Crystal; Symmetry; Case; Method; Remark; Volume [Å³ per atom]; measured
chalcopyrite AlCuSe2; -; -; HSE06+D3; -; 21; volume = 21.54 Å³/atom (diffraction)
rock-salt CeN; -; -; RPBE; -; 16; volume = 15.73 Å³/atom (diffraction)
orthorhombic Mg3B2O6; Pnnm; -; r²SCAN+D4; -; 9; volume = 9.29 Å³/atom (diffraction)
alpha-Tl; -; -; MS2; -; 28; volume = 28.57 Å³/atom (297 K, diffraction)
hexagonal Ni3Ce7; P6_3mc; -; rVV10; -; 25; -
Be4Si2O7(OH)2; Cmc21; on the r2SCAN structure; AFQMC; in a supercell of 34 atoms, carried to the infinite crystal by the RPA; 9; volume = 8.94 Å³/atom (diffraction)
paraelectric SbSI; -; -; r²SCAN+D4; -; 31; volume = 29.73 Å³/atom (diffraction)
C15 Ir2La; -; -; SCAN; -; 19; volume = 18.92 Å³/atom (diffraction)